Calculated properties

Calculations on W₂MoS₄Se₂ [P6̄m2] with GFN1-xTB (tight binding) (remark: doubtful: it relaxed to a cell whose proportions differ from the given one's by over 8%) yield a mean atomic volume of 18.1 A^3/atom.

Calculations on CsRbLa₂O₄ [P6̄m2] (-1% uniaxial strain parallel to [11̄00]) with SevenNet-l3i5 (machine-learned potential) yield a mean atomic volume of 20.8 A^3/atom.

Calculations on FePdNi [Amm2] with DFT (PBEsol) yield a mean atomic volume of 12.2 A^3/atom.

Calculations on Pb₄SnSe₂Te₃ [Imm2] (+1.5% biaxial strain parallel to (010)) with DFT (PBEsol) yield a mean atomic volume of 31.9 A^3/atom.

Calculations on K₂Ag [P6/mmm] with r2SCAN meta-GGA yield a mean atomic volume of 37.9 A^3/atom.

Calculations on La3Te4 [I-43d] (+2% uniaxial strain along [110]) with r2SCAN meta-GGA yield a mean atomic volume of 33.0 A^3/atom. When unstrained La3Te4 (I-43d) is measured, the volume is 31.79 Å³/atom (diffraction).

Calculations on Ru₅RhCo₁₀ [C222] with DFT (PBEsol) yield a mean atomic volume of 11.3 A^3/atom.

With HSE06 hybrid DFT, we obtain for SrHg4Ge3 [P4/mmm] a mean atomic volume of 24.6 A^3/atom.

With DFT (PBEsol), we obtain for Cu₂HgSnS₄ [Ama2] a mean atomic volume of 21.0 A^3/atom.

With rMS-RPBEl, we obtain for CaPdAgSn₂ [I4̄m2] a mean atomic volume of 24.0 A^3/atom.

Calculations on HfNb₄N₅ [C2/m] with DFT (PBEsol) yield a mean atomic volume of 10.7 A^3/atom.

Calculations on Rh2Ir3Pt3 [C222] with DFT (PBEsol) yield a mean atomic volume of 14.2 A^3/atom.